Calculated properties

| Compound | Symmetry | measured | Method | Bulk modulus B [GPa] |
|---|---|---|---|---|
| AlZn5La2 | Amm2 | - | DFT-PBEsol | 71 |
| SnCrRh2 | I4/mmm | - | DFT-r2SCAN | 188 |
| TaInSe2 | P-6m2 | - | DFT-PBEsol | 53 |
| MnCa4F10 | I4/m | - | r2SCAN+U | 94 |
| Hg2Ca | P6/mmm | - | r2SCAN+rVV10 | 50 |
| tetragonal tungsten monoboride | - | bulk modulus = 381 GPa (powder, radial X-ray diffraction in a diamond anvil cell to 36 GPa) | DFT-r2SCAN | 362 |
| CaBaCl4 | P2/c | - | r2SCAN+rVV10 | 30 |
| ZrNbTc2 | Fm-3m | - | DFT-r2SCAN | 215 |
| InWO4 | P-1 | - | DFT-r2SCAN | 186 |
| Ni2Si3 | P63/mmc | - | DFT (LDA) | 183 |
| HfTaRe | Imma | - | DFT-r2SCAN | 219 |
| Nb3Be3B | Cmcm | - | DFT-r2SCAN | 191 |
| BaZrAs2O8 | C2/m | - | r2SCAN+rVV10 | 53 |
| Lu2CaO4 | Pnma | - | r2SCAN+rVV10 | 126 |
| TbTi4N6 | Cmcm | - | DFT-r2SCAN | 239 |
| Ga4InSb5 | R3m | - | r2SCAN+rVV10 | 53 |
| SnAg7 | Fm-3m | - | r2SCAN+rVV10 | 106 |
| Pb23CrSn8Te32 | Cm | - | r2SCAN+rVV10 | 39 |
| TlLaP2Se6 | P21/c | - | DFT-r2SCAN | 25 |
| FeSc2Si2 | C2/m | - | DFT-r2SCAN | 110 |
| TlScF6 | R-3 | - | r2SCAN+rVV10 | 27 |
| Zr2Se | P6_3/mmc | - | DFT-r2SCAN | 112 |
| B6P | R-3m | bulk modulus = 192 GPa (rhombohedral, alpha-boron related, powder, 300 K, synchrotron X-ray diffraction in diamond anvil cell) | DFT-r2SCAN | 207 |
| ErCuAs2 | P4/nmm | - | DFT-r2SCAN | 100 |
| Y2O4 | C2/m | - | r2SCAN+rVV10 | 148 |
| CrV | Pm-3m | - | DFT-PBEsol | 239 |
| gamma-Zn8Cu5 | - | bulk modulus = 121 GPa (synchrotron powder XRD in a diamond anvil cell to 50 GPa) | DFT-PBEsol | 128 |
| Bi2SeS2 | Pnma | - | r2SCAN+rVV10 | 36 |
| ScSeS | P-1 | - | DFT-r2SCAN | 57 |
| hafnium diarsenide | Pnma | - | DFT-r2SCAN | 122 |
| NdLu2Ni9 | R-3m | - | DFT-r2SCAN | 150 |
| Al4YCa | F-43m | - | DFT-r2SCAN | 73 |